First-principles data

- BiInS₄ (space group P2/m): hybrid DFT (HSE06) theoretical band gap 0.1 eV
- Ag₂Te₃ (space group Fdd2): r²SCAN+rVV10 width of the hyperbolic range of photon energy 0.00 eV, chroma C* 3, lightness L* 76.8, redness a* 1, yellowness b* 3, least plasma energy over polarisations 1.94 eV
- LaScZn₄ (space group P6/mmm): DFT (r2SCAN) density 6.12 g/cm³, energy above competing phases -14 meV/atom, cohesive energy 2.72 eV/atom, states at Fermi level 0.61 per eV per atom
- In₂HfS₃(20-1) surface (space group P2₁/m): DFT (r2SCAN) surface energy 0.1 J/m2
- Al₂Te₃ (space group Cc): r²SCAN+rVV10 formation energy -0.5 eV/atom; vs measured: Al2Te3 (phase not stated): formation enthalpy = -78 kcal/mol (298 K, combustion microbomb calorimetry)
- Zn₃Al₂Te₆ (space group R3): DD-r²SCANH with spin-orbit coupling excess of the least direct gap over the band gap by DD-r2SCANH 0.00 eV
- YHfZr₂N₄ (space group R3m): DFT (r2SCAN) formation energy -2.0 eV/atom
- ScInS₃(11-20) surface (space group R3c): r²SCAN+rVV10 surface energy 0.8 J/m2
- HfSiO4 (space group I41/amd): DFT (PBEsol) volume 11 Å³/atom; vs measured: volume = 10.73 Å³/atom (diffraction)
- La₂CdO₄ (space group Fd-3m): DFT (r2SCAN) volume 18 Å³/atom
- Fe₅Pd₇ (space group P4/mmm), double counting: fixed, bands: r2scan, kelvin: 600: r²SCAN+DMFT at 600 K with a fixed double counting, paramagnetic, with an assumed rate for phonons resistivity at 600 K by DMFT 105 μΩ cm, Seebeck coefficient at 600 K by DMFT -9.7 μV/K
- Lu₂CI₂ (space group R-3m): HSE06+D3 volume 24 Å³/atom
- MgZn₃Te₄ (space group I-42m): r²SCAN+rVV10 lattice thermal conductivity in its best direction at 300 K by the Boltzmann equation in r2SCAN 13.15 W/(m K)
- Mo2B3 (space group Cmcm): DFT (r2SCAN) bulk modulus 319 GPa
- Ti₂Tc₃ (space group I4/mmm): DFT (r2SCAN) bulk modulus 234 GPa
- Y₂Se (space group R-3m): DFT (r2SCAN) formation energy -1.3 eV/atom
- ScMnSi (space group P-62m): r²SCAN+rVV10, from the Fermi surface mean plasma frequency 1.35 eV
- V₆O₁₃ (space group C2/m), double counting: fixed, bands: r2scan, kelvin: 600: r²SCAN+DMFT at 600 K with a fixed double counting resistivity's change with a tenth of the assumed scattering rate 18 %, paramagnet's electronic thermal conductivity at 600 K by DMFT 2.3 W/(m K)
- DyCu₄Zn₂(301) surface (space group I4/mmm): DFT (r2SCAN) surface energy 1.5 J/m2
- pyrite-type PtBi2 (space group Pa-3), (100) surface: DFT (r2SCAN) work function 4.3 eV
- Sn3S2Br2 (space group C2/m): r²SCAN+rVV10 net magnetic moment 0.0 μB/atom
- SrPt2As2 (space group P21/c): r²SCAN+rVV10 density 10.56 g/cm³, energy above competing phases 55 meV/atom, cohesive energy 4.91 eV/atom, states at Fermi level 0.56 per eV per atom
- SrCa4(PO4)3F (space group P63), (0001) surface: DFT (r2SCAN) surface energy 0.7 J/m2
- Cu₂ZnSiS₄ (space group Pmn2₁): hybrid DFT (HSE06) theoretical least direct gap 2.64 eV, density 3.95 g/cm³, energy above competing phases -24 meV/atom; vs measured: smallest direct gap = 3.39 eV (wurtz-stannite, single crystal, E perpendicular to c, extrapolated to 0 K, piezoreflectance), density = 3.964 g/cm³ (orthorhombic, calculated from X-ray cell)
- Tl₂SnO₃ (space group Pnma): r²SCAN with the gap of HSE06, with independent particles film's extinction coefficient k at 365 nm 0.80, film's refractive index n at 365 nm 3.06
- MgCd₂Se₂S (space group Cmc2₁): r²SCAN+rVV10 shear modulus 16 GPa, Young's modulus 43 GPa
- Nb₃B₂(110) surface (space group P4/mbm): DFT (r2SCAN) surface energy 3.5 J/m2
- HoCrTeO₆(10-13) surface (space group P-31c): r²SCAN+U+rVV10 (remark: may be polar) surface energy 1.6 J/m2
- Zr3Ni4As4 (space group Immm): DFT (r2SCAN) density 8.06 g/cm³, energy above competing phases 68 meV/atom, cohesive energy 5.10 eV/atom, states at Fermi level 0.41 per eV per atom
- tetradymite-type Sb₂Te₂Se: r²SCAN+D4 density 6.13 g/cm³, energy above competing phases -12 meV/atom
- HfCd (space group P4/nmm): the Boltzmann equation for a metal (r²SCAN, scaled by Ziman's formula, with PBEsol's spin-orbit correction) phonon-limited resistivity at 77 K by Ziman's formula 4.21 μΩ cm
- V₆GeSi(211) surface (space group Pm-3): DFT (r2SCAN) surface energy 2.4 J/m2